First-principles data

In4BP2Sb3 (space group R3m)
functional: PBEsol
elastic tensor component C44: 21.99 GPa
Poisson's ratio (Hill): 0.303
Vickers hardness H_V from an empirical formula: 3.722 GPa
speed of sound (longitudinal, polycrystalline): 4.001 km s⁻¹
aggregate shear-wave velocity V_S: 2.128 km s⁻¹
θ_D from elastic constants: 234.9 K

PtVGe (space group No. 11), (100) plane strained biaxially by +3%
functional: PET-OMat-S (machine-learned potential)
lowest optical phonon frequency at Γ (imaginary shown as negative): 82.49 cm^-1

defect chalcopyrite cadmium gallium selenide (space group No. 82)
functional: LDA
volume per atom: 24.6 A^3/atom
lab value: volume 25.28 Å³/atom (diffraction)

IrC₂ (space group No. 71), cell parameters taken from IrB₂
functional: r²SCAN
average nearest-neighbor distance: 1.673 angstrom
mean bond length between the C site and its 7 nearest neighbours: 2.210 angstrom

ZrOSe (space group No. 129)
functional: r²SCAN
elastic tensor component C33: 182.9 GPa
elastic tensor component C44: 93.46 GPa
Poisson's ratio (Hill): 0.274
speed of sound (longitudinal, polycrystalline): 6.134 km s⁻¹
aggregate shear-wave velocity V_S: 3.424 km s⁻¹
θ_D from elastic constants: 459.9 K

PbZnF₆ (space group No. 148), uniaxial ε_[11̄00] = +3%, ε_⊥ = 0
functional: r²SCAN
calculated electronic band gap: 2.51 eV

Rb2HfCl6 (space group P-3m1)
functional: LAK
remark: doubtful: it includes the strain energy of another functional's geometry
formation enthalpy: -2.37 eV/atom

Sn₆SiO₈ (space group No. 216)
functional: r²SCAN
energy at which optical absorption first reaches 10 per micrometre: 3.168 eV
reflectance (589 nm): 19.11 %
index of refraction at 589 nm: 2.554
absorption index k at 589 nm: 0.014
index of refraction at 193 nm: 1.610
absorption index k at 193 nm: 1.212

3R-MoSSe (space group R3m), +1.5% biaxial strain in the (0001) plane
functional: evGW0@PBEsol
remark: doubtful: the step to a band edge, which was taken from another method's bands, may not hold here
calculated electronic band gap: 1.08 eV
lab value: MoSSe (P3m1): optical gap 1.78 eV (film, 1 layer, 0 K, photoluminescence of the neutral exciton)

WCd₂MgO₆ (space group No. 146), cell parameters taken from MgZn₂WO₆
functional: AM05
calculated electronic band gap: 2.51 eV

YSc5WO12 (space group P1)
functional: r²SCAN
remark: doubtful
conduction-band effective mass: 4.33 m_e

GaCl (gallium monochloride) (space group No. 63)
functional: rVV10
remark: doubtful
b: 11.26 angstrom

RuSrTeO₆ (space group No. 149), ε_[0001] = -0.8%, uniaxial
functional: PBEsol
maximum site-projected spin moment: 1.232 Bohr magnetons
strain energy: 0.246 meV per atom
applied uniaxial stress (σ > 0 for tension): -0.677 GPa

Au₂ScYO₆ (space group No. 10)
functional: HISS+SOC
calculated lowest direct bandgap: 2.654 eV

ZnCdCaO₃ (space group No. 11)
functional: PET-OMAD-S (machine-learned potential)
remark: without LO-TO splitting
highest optical phonon frequency at Γ: 494 cm^-1

CuTi₃N (space group No. 194)
functional: PET-OMat-S (machine-learned potential)
VRH shear modulus G: 48.43 GPa
Young's modulus (Voigt–Reuss–Hill average): 130.9 GPa
elastic tensor component C11: 256.9 GPa
elastic tensor component C12: 104.0 GPa
elastic tensor component C13: 85.23 GPa
elastic tensor component C33: 258.2 GPa

AuMoZrHf (space group No. 216)
functional: LDA
formation enthalpy: -0.31 eV/atom

ZrS₂ (zirconium(IV) sulfide) (space group No. 166)
functional: vdW-DF
lowest optical phonon frequency at Γ (imaginary shown as negative): 126.0 cm^-1

PtTi₃ (space group No. 223), (111) plane strained biaxially by -1%
functional: HSEsol+SOC
volume per atom: 15.2 A^3/atom
lab value: unstrained PtTi3 (Pm-3n): volume 15.91 Å³/atom (diffraction)

t-selenium, (0001) plane strained biaxially by -3%
functional: r2SCAN+D3(BJ)
remark: doubtful: two programs disagree under rev-vdW-DF2
unit-cell parameter c: 5.095 angstrom
average nearest-neighbor distance: 2.395 angstrom
min. Se–1NN distance: 2.395 angstrom
longest Se–X distance (X = first-shell neighbor): 2.395 angstrom
lab value: unstrained Se (P3121): a = 4.36, c = 4.95 Å (298 K, crystalline)

GaIn₂Lu₂N₅ (space group No. 166)
functional: PBEsol
lowest optical phonon frequency at Γ (imaginary shown as negative): 53.49 cm^-1

L10 NiFe (space group P4/mmm), +0.5% biaxial strain in the (110) plane
functional: HSE06
remark: doubtful: it relaxed to a cell whose proportions differ from the given one's by over 8%
lowest optical phonon frequency at Γ (imaginary shown as negative): 213.5 cm^-1

Ti2Ge3C5 (space group R3m)
functional: PBEsol
θ_D from elastic constants: 607.4 K

Ga₂PSb (space group No. 160), (0001) plane strained biaxially by +2.4%
functional: r²SCAN
strain energy: 12.24 meV per atom
mean in-plane normal stress in the tension-positive convention: 3.212 GPa

TaSiP (space group No. 129)
functional: LDA
formation enthalpy: -0.72 eV/atom

SnMgO₂ (space group No. 107), (100) plane strained biaxially by +1%
functional: LDA
volume per atom: 16.6 A^3/atom

VNbB₈ (space group No. 12), P = 12 GPa
functional: HISS
N(E) within ~0.2 eV of E_F: 0.233 states/eV per atom

AlNi₄Ru₂Ge₅ (space group No. 139)
functional: r²SCAN
N(E) within ~0.4 eV of E_F: 0.370 states/eV per atom

Pb2Si (space group I-4m2)
functional: PET-OMat-S (machine-learned potential)
remark: without LO-TO splitting
highest optical phonon frequency at Γ: 273 cm^-1

Nb (niobium metal) (space group No. 66)
functional: HSE06
calculated electronic band gap: 0.00 eV
lab value: Nb (Im-3m): band gap 0 eV (a metal, no gap)

Rb₂NaTeF (space group No. 123)
functional: r²SCAN
formation enthalpy: -1.81 eV/atom

CuRhIr₂ (space group No. 25)
functional: LDA
N(E) within ~0.2 eV of E_F: 1.046 states/eV per atom
Fermi velocity averaged over the Fermi surface: 3.399 10⁵ m/s